Calculated properties

| formula | symmetry | system | method | volume [A^3/atom] | measured |
|---|---|---|---|---|---|
| rhombohedral ordered Sc0.5In0.5N | R-3m, #166 | at 8 GPa | SevenNet-l3i5 (machine-learned potential) | 11.8 | - |
| monoclinic Li6BiSbO8 | P2, #3 | - | PBEsol | 9.9 | - |
| Zr2TiPdSi4 | Pm | +2.4% biaxial strain in the (010) plane | PBEsol | 16.5 | - |
| monoclinic InGaAl2Sb4 | Cm, #8 | -1% uniaxial strain along [001] | PBEsol | 30.0 | - |
| tetragonal Ba3Sn2 | P43212, #96 | - | r2SCAN | 40.1 | - |
| monoclinic CdAl5 | P2/m, #10 | - | PBE | 17.7 | - |
| trigonal CuInO2 (copper indium oxide) | P3m1, #156 | +2% uniaxial strain along [0001] | PET-OMAD-S (machine-learned potential) | 13.7 | unstrained CuInO2 (R-3m): volume = 13.60 Å³/atom (diffraction) |
| zinc-blende Si0.5Ge0.5 | - | - | GFN1-xTB (tight binding) | 23.1 | - |